TiCr2Sn6 (C222)
functional: WC
density of states within about 0.2 eV of the Fermi level: 0.682 states/eV per atom
spin polarisation near the Fermi level: 4.98 %
largest spin moment on one atom: 2.806 μB

Al₂B₃N₅ (Cm, #8)
functional: GGA-PBE
volume: 9.0 Å³/atom

HgSnSe3 (P3m1)
functional: r²SCAN+D3(BJ)
density of states within about 0.2 eV of the Fermi level: 0.454 states/eV per atom

HfN (F-43m), +2.4% biaxial strain in the (001) plane
functional: GGA-PBE
volume: 15.0 Å³/atom
measured: unstrained HfN (Fm-3m): volume 11.53 Å³/atom (diffraction)

ScSbSeTe₂, freestanding sheet
functional: GGA-PBEsol
mean electron effective mass: 0.23 m_e

Ta₃Al₂C₃Si₂ (R3m, #160)
functional: PET-OMAD-S (machine-learned potential)
volume: 12.7 Å³/atom

AgCu₅Sn₂ (Pm, #6), uniaxial strain ε = +2.4% along [001]
functional: DFT-LDA
mean transverse strain: -0.968 %

fluorite-type CoSi2 (Fm-3m), -0.8% biaxial strain in the (110) plane
functional: PET-MAD-S 1.6 (machine-learned potential)
energy relative to the unstrained cell: 1.530 meV/atom
mean in-plane stress, positive in tension: -2.456 GPa

cubic LaTiO₃ (Pm-3m, #221)
functional: GGA-PBEsol
volume: 11.9 Å³/atom
measured: volume 12.05 Å³/atom (diffraction)

Ge3Si7 (Imm2), -1.6% biaxial strain in the (001) plane
functional: GFN1-xTB (tight binding)
remark: doubtful: the gap is so narrow that the bands may be inverted
mean electron effective mass: 0.40 m_e

rock-salt CaS, external pressure of 1 GPa
functional: r2SCAN meta-GGA
calculated band gap: 2.78 eV
measured: CaS (Fm-3m) at ambient pressure: band gap 4.4 eV (indirect)

GaAlB₂N₄ (Amm2, #38), uniaxial strain ∥ [100]: +2%, transverse dimensions constant
functional: GW (G0W0 from PBE)
calculated band gap: 4.43 eV

zinc-blende BeSe (F-43m), -2% uniaxial strain along [110]
functional: DFT-LDA
energy relative to the unstrained cell: 3.213 meV/atom
uniaxial stress, positive in tension: -3.055 GPa

CaOsSe₃ (I4/mcm, #140)
functional: GGA-PBE
volume: 22.9 Å³/atom

CdHgSSe (R3m, #160), -1.5% (0001) biaxial strain
functional: HSE06 hybrid DFT
calculated band gap: 0.79 eV

Pb₂HfZrO₆ (I4mm, #107)
functional: r2SCAN meta-GGA
volume: 14.4 Å³/atom

HgSnN2 (R3m)
functional: PET-MAD-S 1.6 (machine-learned potential)
elastic constant C44: 28.40 GPa
Poisson's ratio (Hill average): 0.366
longitudinal speed of sound in a polycrystal: 4.044 km/s
transverse speed of sound in a polycrystal: 1.860 km/s
elastic Debye temperature: 245.9 K

Hf₂W₂AlC₃ (P-3m1, #164), +1.5% (0001) biaxial strain
functional: GGA-PBE
density of states within about 0.4 eV of the Fermi level: 0.333 states/eV per atom
energy relative to the unstrained cell: 7.839 meV/atom
mean in-plane stress, positive in tension: 6.095 GPa

BaPbF₄ (P4/nmm, #129)
functional: HSE06@PBE
calculated band gap: 5.33 eV

PbNbO₃ (Pm-3m, #221), -2.4% (001) biaxial strain
functional: PET-OMAD-S (machine-learned potential)
energy relative to the unstrained cell: 18.67 meV/atom
mean in-plane stress, positive in tension: -9.998 GPa

1T-TaSe2 (P-3m1)
functional: optB88-vdW
density of states within about 0.2 eV of the Fermi level: 0.567 states/eV per atom
mean Fermi velocity: 4.760 10⁵ m/s

H2Cd2SiO5 (Imm2)
functional: r2SCAN meta-GGA
formation energy: -1.72 eV/atom

In5GaAs2P4 (P1)
functional: PBE+D3
mean electron effective mass: 0.04 m_e

Mg₂TiSiO₆ (R3, #146), uniaxial strain ε = -1.2% along [0001]
functional: GGA-PBEsol
calculated smallest direct gap: 3.517 eV